{"formula": "TiW7 (010)", "sg": "Cmmm, #65", "case": "6.7 Å film", "xc": "DFT (PBEsol)", "workfunction [eV]": 4.91}
{"formula": "zinc-blende NbN", "sg": "F-43m", "case": "(110) surface, 10.1 Å film", "xc": "DFT (PBE)", "workfunction [eV]": 4.22, "observed": "NbN (phase not stated): work function = 3.92 eV"}
{"formula": "TaTi2C3 (010)", "sg": "Immm, #71", "case": "8.8 Å film", "xc": "DFT (PBE)", "workfunction [eV]": 3.94}
{"formula": "PdSe2 (palladium diselenide)", "sg": "Pa-3, #205", "case": "(001) facet, 9.5 Å film", "xc": "r2SCAN meta-GGA", "workfunction [eV]": 4.96, "observed": "PdSe2 (puckered pentagonal layered, Pbca): work function = 4.88 eV (film, 20 layers, Kelvin probe force microscopy)"}
{"formula": "Nb3CN2", "sg": "P-6m2", "case": "(11-20) surface, 7.5 Å film", "xc": "DFT (PBE)", "workfunction [eV]": 4.04}
{"formula": "ordered Sr0.5Ca0.5 (110)", "sg": "P4/mmm, #123", "case": "17.3 Å film", "xc": "r2SCAN+D4", "workfunction [eV]": 2.60}
{"formula": "Fe2CoNi (110)", "sg": "P4/mmm, #123", "case": "6.2 Å film", "xc": "DFT (PBE)", "workfunction [eV]": 4.78}
{"formula": "merenskyite (palladium ditelluride)", "case": "(10-10) facet, 7.1 Å film", "xc": "DFT (PBE)", "workfunction [eV]": 4.79}
{"formula": "Co", "sg": "Fm-3m", "case": "(001) surface, 10.4 Å film", "xc": "PW91", "workfunction [eV]": 4.27, "observed": "Co (fcc, Fm-3m): work function = 5 eV"}
{"formula": "ordered Ta0.5Nb0.5N (11-20)", "sg": "P-6m2, #187", "case": "7.3 Å film", "xc": "DFT-LDA", "workfunction [eV]": 4.49}
{"formula": "Co2ZrSi2 (100)", "sg": "I4/mmm, #139", "case": "3.7 Å film", "xc": "DFT (PBEsol)", "workfunction [eV]": 4.68}
{"formula": "ZnIn2 (101)", "sg": "I4/mcm, #140", "case": "10.5 Å film", "xc": "DFT (PBE)", "workfunction [eV]": 3.93}
{"formula": "NiPt (11-20)", "sg": "P-6m2, #187", "case": "6.8 Å film", "xc": "vdW-DF-cx", "workfunction [eV]": 4.87}
{"formula": "CrCo", "case": "(110) film, about 9 Å thick ({100} on the underlying cubic axes), with Mn for the outermost Cr", "xc": "DFT (PBEsol)", "remark": "doubtful", "workfunction [eV]": 4.68}
{"formula": "NiGe (nickel monogermanide)", "case": "(001) thin film, about 9 Å thick", "xc": "DFT (PBE)", "workfunction [eV]": 4.46}
{"formula": "TaCu", "sg": "R-3m", "case": "(10-10) surface, 4.8 Å film", "xc": "DFT (PBE)", "workfunction [eV]": 4.20}
{"formula": "zinc-blende cobalt mononitride (110)", "case": "4.5 Å film", "xc": "vdW-DF-cx", "workfunction [eV]": 5.05}
{"formula": "NiCuAl (010)", "sg": "Cm, #8", "case": "4.1 Å film", "xc": "AM05", "workfunction [eV]": 4.00}
{"formula": "TiZrCN (110)", "sg": "P4/mmm, #123", "case": "4.5 Å film", "xc": "r2SCAN+rVV10", "remark": "doubtful", "workfunction [eV]": 2.74}
{"formula": "Nb2WMo2", "sg": "C2/m", "case": "(100) surface, 19.5 Å film", "xc": "DFT (PBEsol)", "workfunction [eV]": 3.77}
{"formula": "Ta2NbGe6 (001)", "sg": "C222, #21", "case": "13.6 Å film", "xc": "DFT (PBEsol)", "workfunction [eV]": 4.47}
{"formula": "Ir2B3 (100)", "sg": "C2/m, #12", "case": "5.2 Å film", "xc": "optB88-vdW", "workfunction [eV]": 5.47}
{"formula": "ordered Zr0.5Ti0.5Si (010)", "sg": "Pmn2_1, #31", "case": "13.4 Å film", "xc": "DFT (PBEsol)", "workfunction [eV]": 2.66}
{"formula": "Mo3Al (010)", "sg": "Immm, #71", "case": "8.8 Å film", "xc": "DFT (PBE)", "workfunction [eV]": 4.73}